Simulation summary

Crystal  Symmetry  System  experimental value  Functional  Remark  Result
MoAsI  Pnma  at 2 GPa  -  PBE+D3(BJ)  -  mean atomic volume 21.5 Å³/atom
Cu1 S4 Sc1 Zn2  I-42m  -  -  DFT (PBEsol)  -  mean atomic volume 19.8 Å³/atom
Al3 In1 N4  Cm  -  -  DFT (PBEsol)  -  mean atomic volume 11.6 Å³/atom
Ge1 Ir4 Pd4 Si7  Pm  -  -  DFT (r2SCAN)  -  unit-cell parameter a 6.099 Å; b-axis length 3.528 Å; lattice constant c 10.96 Å; calculated density 10.31 g/cm^3; mean NN distance 2.412 Å; conventional unit cell angle β 90.43 °
plumbous bromide  Cmce  -0.5% (001) biaxial strain  unstrained PbBr2 (Pnma): optical gap = 3.93 eV (8 K, two-photon excitation spectroscopy)  GW (G0W0 from PBE)  -  calculated direct band gap 3.750 eV
N2 O1 Si1 Ti1  Cc  -  -  DFT (PBEsol)  -  mean atomic volume 14.1 Å³/atom
C1 Hf4 N3  C2/m  -3% (001) biaxial strain  -  DFT (PBE)  -  mean atomic volume 11.4 Å³/atom
CoCu3Al5  P2/m  at 6 GPa  -  DFT (PBEsol)  -  mean atomic volume 14.4 Å³/atom
Be1 Se2 Zn1  R3m  -  -  MACE-MPA-0+D3(BJ) (machine-learned potential)  -  mean atomic volume 19.8 Å³/atom
Al1 As3 In2  Pm  -  -  DFT (r2SCAN)  -  unit-cell parameter a 7.299 Å; b-axis length 4.213 Å; lattice constant c 10.32 Å; calculated density 5.038 g/cm^3; mean NN distance 2.534 Å; conventional unit cell angle β 90.05 °
Al3 As3 Mn6 Ta1  P-6m2  -1.2% (0001) biaxial strain  -  MACE-MPA-0 (machine-learned potential)  -  mean atomic volume 13.8 Å³/atom
Cs2O  R-3m  -  band gap = 2.0 eV (approximate)  vdW-DF2  doubtful: it relaxed to a cell whose proportions differ from the given one's by over 8%  calculated band gap E$_g$ 0.63 eV
antifluorite dilithium sulfide  Fm-3m  -  volume = 15.62 Å³/atom (diffraction)  PET-OMat-S+D3(BJ) (machine-learned potential)  -  mean atomic volume 14.3 Å³/atom
Au3 Ni3 Sn2  Pm  -  -  DFT (PBE)  -  mean atomic volume 16.5 Å³/atom
S1 Se1 Zr1  P3m1  keeping the SnSSe lattice  -  PBE+D3(BJ)  doubtful  orientationally averaged electronic relative permittivity ε$_r$,∞ 11.54
Mo1 N2 V1  R-3m  keeping the TiMoN$_2$ lattice  -  DFT-LDA  -  calculated band gap E$_g$ 0.00 eV
Ga3AsSb2  I-4m2  -  -  DFT (PBE)  without LO-TO splitting  top zone-centre optical mode 233 cm^-1
AlB3N4  Pmm2  at 8 GPa  -  optB88-vdW  -  calculated direct band gap 2.720 eV
Ca1 In2 Te4  I-4  -  -  SevenNet-l3i5+D3(BJ) (machine-learned potential)  -  mean atomic volume 34.3 Å³/atom
NbP  P63/mmc  started as wurtzite  NbP (non-centrosymmetric tetragonal, I41md): band gap = 0 eV (metallic, no gap)  AM05  -  calculated band gap E$_g$ 0.00 eV
cuprite (red copper oxide)  -  +1.5% axial strain in the [110] direction  unstrained Cu2O (cuprite, Pn-3m): highest zone-centre phonon = 605 cm⁻¹ (single crystal, infrared reflectance with Kramers-Kronig transformation)  DFT (PBE)  without LO-TO splitting  top zone-centre optical mode 607 cm^-1
C3 Nb3 Si1 V1  P3m1  -  -  PET-OMAD-S (machine-learned potential)  -  formation energy -0.61 eV/atom
SrHfZn2  P4/mmm  -  -  SevenNet-0 (machine-learned potential)  -  mean atomic volume 23.2 Å³/atom
BaAl2TiO6  R32  -  -  DFT (PBEsol)  -  unit-cell parameter a 5.290 Å; lattice constant c 13.31 Å; calculated density 5.174 g/cm^3; mean NN distance 1.926 Å
bct elemental tin  I4/mmm  -2.4% axial strain in the [100] direction  -  DFT (r2SCAN)  -  density of states N(E) averaged over approximately E$_F$ ± 0.2 eV 0.523 states/eV per atom; Fermi velocity averaged over the Fermi surface 15.66 10⁵ m/s; axial stress under uniaxial loading (tensile positive) -0.951 GPa
Cd2 N4 W1 Zn1  Pc  +0.75% (001) biaxial strain  -  DFT (r2SCAN)  -  maximum first-shell W–neighbour separation r$_{max}$ 1.892 Å; lattice strain perpendicular to the (001) planes -0.783 %
delafossite silver indium oxide  R-3m  -  smallest direct gap = 3.0 eV (3-layer polytype, powder, diffuse reflectance)  MS2  -  calculated direct band gap 1.298 eV
Bi1 P3 Se2 Te4  Imm2  -  -  DFT (PBEsol)  -  mean atomic volume 24.4 Å³/atom
Mo1 Nb1  Cmmm  -  -  DFT (PBEsol)  -  bulk modulus 232 GPa
C2 Si1 Ta1  P3m1  -  -  DFT (r2SCAN)  -  density of states N(E) averaged over approximately E$_F$ ± 0.4 eV 0.329 states/eV per atom
In1 La1 O8 V2  I-4m2  keeping the LaYV$_2$O$_8$ lattice  -  DFT (PBEsol)  doubtful  directional harmonic mean hole mass ⟨1/m$_h$*⟩⁻¹ 3.972 m₀
Zn2SSe  P4/nmm  -  -  DFT (PBEsol)  -  density of states N(E) averaged over approximately E$_F$ ± 0.2 eV 0.241 states/eV per atom